Simulation summary

Q: What does DFT-PBEsol give for akimotoite (MgSiO3) [R-3]?
A: The bulk modulus K is 199 GPa.
When MgSiO3 (R-3) is measured, the bulk modulus is 212 GPa (ilmenite, adiabatic).

Q: What does hybrid DFT (HSE06) give for monoclinic Ga2O3?
A: The volume is 11 Å^3/atom.
Experimentally, it has a volume of 10.44 Å³/atom (273 K, diffraction).